Task: estimate the HSE06 hybrid DFT result for LiMnPt2Sn2 (P-4m2).
Answer: density of states N(E) averaged over approximately E_F ± 0.4 eV 0.415 states/eV per atom, DOS spin polarization near E_F -8.10 % and highest spin moment of any atom 4.444 Bohr magnetons

Q: What does DFT-LDA give for the point defect In_Mg in MgLaNi2As2 (C2/m) (1 out of 4)?
A: The density of states N(E) averaged over approximately E_F ± 0.4 eV is 0.467 states/eV per atom.

Q: What does r²SCAN+rVV10 give for HfZrCo2Ni2In2 (P-4m2)?
A: The density of states N(E) averaged over approximately E_F ± 0.4 eV is 0.287 states/eV per atom, the DOS spin polarization near E_F is 34.87 % and the highest spin moment of any atom is 1.582 Bohr magnetons.

Q: What does HSE06 hybrid DFT give for the point defect Al_Si (site 5 of 5) in Sn3Si5C6Ge2 (P1) (1 out of 10)?
A: The density of states N(E) averaged over approximately E_F ± 0.4 eV is 0.027 states/eV per atom.

Task: estimate the r2SCAN meta-GGA result for Au2ZnGeS4 (Pmn21).
Answer: conduction-band effective mass 0.42 m₀

Q: What does DFT (PBEsol) give for the point defect Cr_Fe in FeRh4Si2 (R-3m) (1 out of 4)?
A: The density of states N(E) averaged over approximately E_F ± 0.4 eV is 0.561 states/eV per atom, the DOS spin polarization near E_F is -9.56 %, the total spin moment per cell is 14.42 Bohr magnetons and the highest spin moment of any atom is 3.056 Bohr magnetons.

Q: What does r2SCAN meta-GGA give for the point defect V_Mo^0 in Ti2Mo2C3 (R-3m) (28-atom supercell)?
A: The average displacement of first-nearest-neighbor atoms away from the defect site is -0.012 angstrom and the greatest distance moved by any host atom is 0.112 angstrom.

Task: estimate the TM result for the point defect Ti_Hf (next to 4 C and 2 N) in Hf2NbCN2 (I4mm) (1 out of 10).
Answer: density of states N(E) averaged over approximately E_F ± 0.4 eV 0.311 states/eV per atom

Task: estimate the MACE-MPA-0 (machine-learned potential) result for ordered Cd0.5Zn0.5O (Cmc21).
Answer: ΔH_f -1.31 eV/atom

Q: What does r2SCAN meta-GGA give for a (110)-cut slab of YMnAu4 (ca. 8 Å thick, outermost gold exchanged for palladium)?
A: The density of states N(E) averaged over approximately E_F ± 0.2 eV is 0.438 states/eV per atom, the DOS spin polarization near E_F is -15.35 % and the highest spin moment of any atom is 4.453 Bohr magnetons.

Task: estimate the DFT (PBEsol) result for the (110) surface of Ba2P (Fd-3m) (11.6 Å film).
Answer: surface formation energy 0.50 J m⁻²

Q: What does HSE06 hybrid DFT give for Ba2HfS2Se2 (I4/mmm)?
A: The conduction-band effective mass is 0.27 m₀.

Task: estimate the r2SCAN meta-GGA result for the (100) surface plane of Ba4LaO5 (I4) (8.5-Å-thick slab).
Answer: calculated bandgap energy 0.00 eV

Q: What does rVV10 give for SnZnSe2 (P63mc)?
A: The elastic constant C13 is 12.54 GPa, the elastic constant C33 is 35.85 GPa, the elastic constant C44 is 5.00 GPa and the ν_H is 0.320.

Task: estimate the EAM (force field) result for Ni3Co (P63/mmc).
Answer: bulk elastic modulus 166 GPa

Task: estimate the DFT-LDA result for a (001)-cut slab of Fe5Ni6Ge (~10 Å thick, indexed on the ordered crystal's axes, outermost Fe replaced by Co).
Answer: net magnetization 1.14 Bohr magnetons per atom

Task: estimate the EAM (force field) result for Ti3PdAl2 (Cmmm) (remark: doubtful: it relaxed to a cell whose proportions differ from the given one's by over 8%).
Answer: VRH shear modulus G 27.78 GPa, isotropic Young's modulus in the Voigt–Reuss–Hill (VRH) scheme 75.94 GPa, ν_H 0.367, longitudinal acoustic velocity (polycrystalline average) 5.183 km s⁻¹, shear sound speed (polycrystalline) 2.375 km s⁻¹ and Debye temperature from elastic constants 309.4 K

Q: What does r2SCAN meta-GGA give for the point defect Ir_Ta in B-Ta2O5 (C2/c) (25% Ir doping)?
A: The total spin moment per cell is 2 Bohr magnetons.

Task: estimate the SevenNet-0 (machine-learned potential) result for the (100) surface plane of AuAg4In (Cmmm) (8.2-Å-thick slab).
Answer: surface formation energy 0.76 J m⁻²

Q: What does PET-OMAD-S (machine-learned potential) give for ordered TaTe1.25S0.75 (Pm) (remark: doubtful: it includes the strain energy of another functional's geometry)?
A: The enthalpy of mixing ΔH_mix from the R3m end members TaS2 and TaTe2 is 6.636 meV per atom.

Task: estimate the DFT-LDA result for the point defect Ta_Zr in Heusler Zr2TiAl (1 out of 16).
Answer: density of states N(E) averaged over approximately E_F ± 0.4 eV 1.395 states/eV per atom, DOS spin polarization near E_F 0.88 % and highest spin moment of any atom 0.752 Bohr magnetons

Q: What does r²SCAN+rVV10 give for a neutral Mo vacancy (site 1 of 3) in TiMo3Se5Te3 (P1) (24-atom cell)?
A: The density of states N(E) averaged over approximately E_F ± 0.4 eV is 0.633 states/eV per atom.

Task: estimate the DFT (PBEsol) result for Sc3Pd12In (P4/mmm).
Answer: elastic constant C33 217.1 GPa, elastic constant C44 92.82 GPa and ν_H 0.334

Q: What does optB88-vdW give for CuCrO2 (C2/m)?
A: The highest spin moment of any atom is 2.648 Bohr magnetons.
Measurements on CuCrO2 (R-3m) find an ordered moment of 2.8 μB (for Cr, give or take 0.2, the largest moment of an elliptical helix, at 5 K, by neutron diffraction, on a single crystal).

Q: What does r2SCAN meta-GGA give for the point defect Si_As in BaTiAs2O8 (C2/m) (1 out of 8)?
A: The calculated largest E_g near the Fermi energy is 2.530 eV and the calculated E_gap (HOMO-LUMO) is 0.603 eV.

Q: What does r2SCAN meta-GGA give for HfNi2Si2 (I4/mmm)?
A: The density of states N(E) averaged over approximately E_F ± 0.2 eV is 0.486 states/eV per atom.

Task: estimate the DFT-LDA result for Ir12Cu12Al23Ga (Cmm2).
Answer: density of states N(E) averaged over approximately E_F ± 0.4 eV 0.099 states/eV per atom

Q: What does DFT-LDA give for the (100) surface of Ru3Ir (Pmmn) (6.4 Å film) (remark: doubtful: it includes the strain energy of another functional's geometry)?
A: The surface formation energy is 3.32 J m⁻².

Q: What does r²SCAN+D4 give for the point defect V_Cu^0 (next to 8 Cu and 2 Si) in CaCu11Si (P-1) (26-atom host supercell, chemical potentials taken from the elemental phases)?
A: The defect formation enthalpy ΔH_f is 1.08 eV.

Q: What does r2SCAN meta-GGA give for SmSF (P4/nmm)?
A: The net magnetization is 1.67 Bohr magnetons per atom.

Task: estimate the DFT-LDA result for the (100) surface plane of Cs2SnCl4Br2 (I4/mmm) (7.5-Å-thick slab) (remark: doubtful: it includes the strain energy of another functional's geometry).
Answer: surface formation energy 0.15 J m⁻²

Task: estimate the r2SCAN meta-GGA result for the point defect Mg_Ti in Ti2MoCu (P4/mmm) (1 out of 16).
Answer: substitutional energy 1.05 eV